Compound	Space group	Case	Functional	Remark	Volume [A^3/atom]	observed
Rb4AgH5	R-3m	-	PET-MAD-S 1.6+D3(BJ) (machine-learned potential)	-	20.9	-
beta-HfMo2O8	C2/c	-1.5% uniaxial strain along [100]	PET-OMat-S (machine-learned potential)	-	13.3	-
LaBi2O4Br	P4/mmm, No. 123	uniaxial [100] strain of +0.8%	PET-OMAD-S (machine-learned potential)	-	18.3	-
AlB4N5	Imm2, No. 44	under 12 GPa	GFN1-xTB (tight binding)	-	6.6	-
CuInAl3GaSe8	R3m	-	HSE06	-	22.0	-
NaMgTeI	P3m1	-	LDA	-	31.6	-
SiSn	Cm, No. 8	-	HSE06	-	26.8	-
Cd2SiS4	I-42m	-	HSE06	-	25.0	-
YHBr2	P63/mmc, No. 194	-	r²SCAN+D3(BJ)	-	22.1	-
ScHfRuFe	F-43m, No. 216	-	r²SCAN	-	15.8	-
CsGdS2	P63/mmc, No. 194	-	MS-B86bl	-	30.6	volume 29.35 Å³/atom (293 K, diffraction)
Ca4MnFeN4	Cm, No. 8	-	r²SCAN	not the ground state; doubtful	15.5	-
RbKZnSn	P21/m, No. 11	(001) plane strained biaxially by +3.6%	r²SCAN	-	38.4	-
Mg2Y3Hf	P4/mmm, No. 123	-	r²SCAN	-	27.6	-
cesium germanium bromide (CsGeBr3)	Pnma, No. 62	-	HSE06	-	35.6	-
Pt2S3Te	P3m1, No. 156	-	BEEF-vdW	doubtful: it relaxed to a cell whose proportions differ from the given one's by over 8%	22.9	-
MgZrRu4	F-43m, No. 216	(001) plane strained biaxially by +2%	OFR2	-	16.0	-
VMo4	R-3m, No. 166	-	r²SCAN	-	15.1	-
ScAu2Zn	P4/mmm, No. 123	-	r²SCAN	-	17.5	-
lead tetrachloride (PbCl4)	I-42m, No. 121	-	LDA	-	26.9	PbCl4 (C2/c): volume 30.40 Å³/atom (150 K, diffraction)
Cu3ZnGa2	P4/mmm, No. 123	-	PBEsol	-	12.9	-
MgZn3Se2Te2	P3m1, No. 156	under 8 GPa	LDA	-	22.8	-
Ta2MoWC2	P3m1, No. 156	-	r²SCAN	-	13.1	-
CuPtAl2	Cmmm, No. 65	-	r²SCAN+SOC	-	13.7	-